Simulation summary

Formula  Symmetry  Case  expt.  Functional  Remark  Result
1T-zirconium ditelluride  P$\bar{3}$m1  -  density 6.38 g/cm³  optB86b-vdW  -  theoretical density 6.45 g/cm³; energy above the convex hull of competing phases -51 meV atom⁻¹; density of states at the Fermi energy 0.33 per eV per atom
BaSn$_2$  P6$_3$/mmc  -  -  r2SCAN  -  calculated E$_g$ 0.00 eV
SrPrCuGaO5  Cc  -  -  r2SCAN  -  formation energy per atom -2.48 eV atom⁻¹
MgSb$_2$  I4$_1$22  -  -  AMSET without the carriers' screening of phonons (r2SCAN's bands fitted to HSE06's, with spin-orbit coupling)  -  ratio of POP to total scattering rate for electrons in the pristine crystal at T = 600 K 83 %; AMSET peak σS² along the most favourable axis divided by σS² along the least favourable axis at equal n-type doping and 600 K 2.0; maximum n-type power factor along the best axis at 600 K (AMSET) 56.9 μW/(cm K²); electrical conductivity σ calculated with AMSET for 10¹⁹ cm⁻³ electron doping at 600 K 146 S/cm; electron drift mobility μ computed using AMSET at a carrier density of 10¹⁹ cm⁻³ and 600 K 91 cm² V⁻¹ s⁻¹
ZnInON  Pca21  -  -  derived from AMSET without the carriers' screening of phonons (r2SCAN's bands fitted to HSE06's, with spin-orbit coupling), and from the phonons' Boltzmann equation (r2SCAN+rVV10)  -  dimensionless figure of merit at 300 K, optimised over hole concentration, using the computed phonon thermal conductivity 0.0096
LiGdUF$_8$  I$\bar{4}$  -  -  r2SCAN+U  -  formation energy per atom -3.97 eV atom⁻¹
ZrSnO$_4$  Cmmm  -  -  r2SCAN with independent particles and HSE06's gap  -  Abbe's number 38.2; polarization anisotropy of the absorption onset 1.03 eV; ion-clamped dielectric constant within the independent-particle approximation (IPA) 3.97; maximum theoretical power conversion efficiency (PCE) of a solar absorber layer 500 nm thick 0.0 %; absorption coefficient at 589 nm 0.00 per μm
Tb$_2$Mg(105) slab  I4/mmm  -  -  r2SCAN  perhaps lowered by a distortion  γ$_{surf}$ 1.01 J/m²
molybdenum diselenide (MoSe$_2$)  R3m  -  MoSe2 (2H, P63/mmc): density 6.9 g/cm³; MoSe2 (3-layer polytype, R3m): optical gap 1.51 eV (nanostructure, 2 layers, photoluminescence); MoSe2 (P63/mmc): smallest direct gap 1.42 eV (bulk)  HSE06+D3  -  calculated minimum direct energy gap 2.11 eV; calculated electronic band gap E$_g$ with SOC included 1.11 eV; theoretical density 7.47 g/cm³; energy above the convex hull of competing phases -239 meV atom⁻¹
wurtzite-stannite Cu$_2$CdSiS$_4$  -  -  optical gap 2.52 eV (at an unstated temperature, by diffuse reflectance spectroscopy)  HSE06  -  calculated E$_g$ 2.38 eV
MgSn2Bi2  Cmc21  (011) surface  -  r2SCAN  -  γ$_{surf}$ 0.30 J/m²
LiSrSb  Pnma  -  -  Boltzmann equation in r2SCAN+rVV10  -  Wigner coherence term as a fraction of the total lattice thermal conductivity at 300 K (r2SCAN, Boltzmann transport) 3.19 %; ratio of κ$_L$ in the most conductive direction to that in the least conductive at 300 K (Boltzmann transport, r²SCAN) 1.61; 300 K lattice thermal conductivity (LTC) in the lowest-κ direction from r2SCAN Boltzmann transport calculations 2.70 W m-1 K-1; mean phonon Γ/ω at 300 K (r2SCAN BTE) 1.90 %; κ$_l$,avg (300 K, phonon BTE, r2SCAN) 3.46 W m-1 K-1
Pd$_6$Si(111) slab  Cmcm  -  -  r2SCAN  -  γ$_{surf}$ 1.48 J/m²
AlTa$_2$O$_6$  Cmmm  -  -  r2SCANh  -  calculated minimum direct energy gap 1.26 eV; calculated electronic band gap E$_g$ with SOC included 1.12 eV; theoretical density 8.40 g/cm³; energy above the convex hull of competing phases 42 meV atom⁻¹
KSrN$_4$  I4$_1$/amd  -  -  r2SCAN+rVV10  -  maximum local magnetic moment 0.16 μB; magnetization 0.00 T; spin polarization ratio at the Fermi energy (absolute value) 0.00 %; magnetic energy difference ΔE = E$_{other}$ − E$_{FM}$ (lowest-energy other order) -21 meV per magnetic atom
wurtzite-derived Mg2SbN3  Cmc21  -  -  HSE06  -  static k value 8.6